## trigonal magnesium monosulfide (space group P3m1, no. 156), V_Mg (q = 0) (site 3 of 8), simulation box of 64 atoms
r2SCAN meta-GGA results
average outward displacement of the defect's nearest neighbors: 0.223 Å
maximum atomic displacement in the host lattice: 0.321 Å

## orthorhombic caesium lead bromide, (010) face, 6.8 Å slab
revTPSS results
ionization potential (IP): 5.90 eV
measured: CsPbBr3 (Pnma): ionisation energy = 5.8 eV (film)

## TiO2 (space group Pnma), (001) surface, 4.5 Å film
rSCAN results
remark: doubtful: it includes the strain energy of another functional's geometry
γ_surf: 0.83 J/m2
measured: TiO2 (rutile, P42/mnm): mean surface energy = 2.2 J/m² (calorimetry)

## hexagonal cuprous hydride (space group P6₃mc, no. 186), (101̄0) face, 4.9 Å slab
DFT (PBE) results
ionization potential (IP): 4.24 eV

## orthorhombic ordered Si₀.₅Ge₀.₅ (space group Amm2, no. 38)
MACE-MPA-0 (machine-learned potential) results
ΔEf: 0.01 eV atom⁻¹

## RuB2 (space group Pmmn), (100) surface, 4.3 Å film
r2SCAN+rVV10 results
remark: doubtful: it includes the strain energy of another functional's geometry
γ_surf: 3.14 J/m2

## hexagonal zirconium(III) nitride (space group P6₃/mmc, no. 194), (101̄0) face, 8.2 Å slab
MACE-MPA-0 (machine-learned potential) results
γ_surf: 1.69 J/m2

## rhombohedral Ga₇As₄Sb₃ (space group R3, no. 146)
HSEsol results
calculated band gap: 0.60 eV

## rhombohedral ordered Cd₀.₅Hg₀.₅Te (space group R3m, no. 160), (112̄0) face, 9.2 Å slab
HSE06 hybrid DFT results
electron affinity: 3.87 eV

## tetragonal silicon(IV) oxide (space group I4̄, no. 82)
DFT (PBE) results
calculated lowest direct band-gap energy E_dir: 5.639 eV
measured: SiO2 (P42/mnm): optical gap = 8.75 eV (single crystal, 290 K, optical absorption threshold)

## alpha-ditantalum carbide (space group P3̄m1, no. 164), (101̄0) face, 13.4 Å slab
PET-OMat-S (machine-learned potential) results
γ_surf: 3.22 J/m2

## KAgSb2S4 (space group C2), (100) surface, 17.1 Å film
r2SCAN meta-GGA results
ionization potential (IP): 5.15 eV

## tetragonal CoCuAl₂ (space group P4/mmm, no. 123), (110) face, 4.0 Å slab
DFT (PBEsol) results
electron work function: 4.75 eV

## orthorhombic ordered In₀.₅Ga₀.₅N (space group Pmc2₁, no. 26)
HSE06@PBE results
calculated band gap: 1.38 eV
measured: In0.5Ga0.5N (alloy, wurtzite, P63mc): band gap = 1.75 eV (film, 295 K, optical absorption)

## tetragonal MgHfN₂ (space group I4̄2d, no. 122), (110) face, 8.6 Å slab
DFT (PBE) results
ionization potential (IP): 3.93 eV

## tetragonal Ag₂Zn (space group I4/mmm, no. 139)
DFT (PBE) results
length of lattice vector a: 2.970 Å
unit-cell parameter c: 11.39 Å